First-principles data

brownmillerite Sr2In2O5, +2.4% biaxial strain in the (100) plane
functional: SCAN+rVV10
calculated direct band gap: 1.389 eV

wolframite-type ScTaO4 [#13], +0.75% biaxial strain in the (010) plane
functional: HSE12s
calculated direct band gap: 6.137 eV
strain energy E_s: 1.454 meV per atom
mean in-plane stress (negative in compression): 2.694 GPa

In2PAs [#156], -1.2% biaxial strain in the (0001) plane
functional: OFR2
calculated direct band gap: 0.301 eV

NaKSe [P4/nmm]
functional: hybrid DFT (HSE06)
calculated direct band gap: 2.481 eV

GaPOTeSe2 [#1]
functional: DFT (r2SCAN)
calculated direct band gap: 1.763 eV

GaAl3As4 [P-43m]
functional: hybrid DFT (HSE06)
calculated direct band gap: 2.099 eV
experimental value: Ga0.25Al0.75As (alloy, F-43m): smallest direct gap 2.42 eV (300 K, Schottky barrier photoresponse)

In6P5As [P-4m2]
functional: SCAN+rVV10
calculated direct band gap: 0.789 eV

Cd2SiO4 [I-42m]
functional: r²SCAN+D3(BJ)-ATM
calculated direct band gap: 2.945 eV

B3As2Sb [P3m1]
functional: SCAN
calculated direct band gap: 1.819 eV

alpha-MoTe2, -3% biaxial strain in the (0001) plane
functional: rev-vdW-DF2
calculated direct band gap: 1.001 eV
experimental value: unstrained MoTe2 (P63/mmc): smallest direct gap 1.06 eV (spectroscopic ellipsometry)

gallium aluminum nitride GaAl3N4 [#160]
functional: evGW@r²SCAN
calculated direct band gap: 5.205 eV
experimental value: Al0.75Ga0.25N (alloy, wurtzite, P63mc): band gap 5.25 eV (film, 300 K, deep-UV photoluminescence)

TeSeO6 [R-3], +2.4% uniaxial strain along [0001]
functional: evGW0@r²SCAN
calculated direct band gap: 2.785 eV

HgPbCl6 [R-3]
functional: RS-DDH
calculated direct band gap: 1.959 eV

indium aluminum phosphide InAl2P3 [#44]
functional: hybrid DFT (HSE06)
calculated direct band gap: 2.354 eV

MgZnSe2 [R-3m], -2.4% biaxial strain in the (10-10) plane
functional: mBJ
calculated direct band gap: 1.748 eV

indium gallium aluminum nitride In2Ga2AlN5 [#160]
functional: DFT (PBEsol)
calculated direct band gap: 0.484 eV